First-principles data

Within DFT (r2SCAN), U₂Fe₃Al (P6₃/mmc) (remark: doubtful) is found to have a minimum optical phonon frequency ω_min at the Γ point (imaginary modes negative) of 51.71 cm⁻¹.
LuFeNO (P4/mmm) (↑↓↑↓ spin order) was studied in hybrid DFT (HSE06), where its net magnetization equals 0.00 μ_B/atom.
ordered HgTe₀.₅S₀.₅ (P4/mmm) was studied in DFT (r2SCAN), where its volume per atom equals 25.0 Å³ per atom.
Within HSE06+D3(BJ), C₁₆H₂₂O₈ (P1̄) (at 2 gigapascals) (remark: doubtful: the cell isn't fully relaxed) is found to have an electron effective mass of 7.58 m₀.
Measurements on unstrained SiSe2 (Ibam) find a volume of 28.25 Å³/atom (diffraction). Within HSE06+D3, SiSe2 (P-3m1) (-3% uniaxial strain along [11-20]) is found to have a volume per atom of 21.1 Å³ per atom.
Within DFT (PBEsol), MgGe3S2Se2 (R-3m) is found to have a volume per atom of 20.1 Å³ per atom.
Within PBEsol+SOC, Nb4CrMoB4 (P4/m) (on the lattice of Nb4CrFeB4) is found to have an average DOS within approximately ±0.2 eV of the Fermi level of 0.323 states/eV per atom.
Within rMS-RPBEl, HfZrCo₂Zn₂ (Amm2) is found to have an average DOS within approximately ±0.2 eV of the Fermi level of 0.550 states/eV per atom.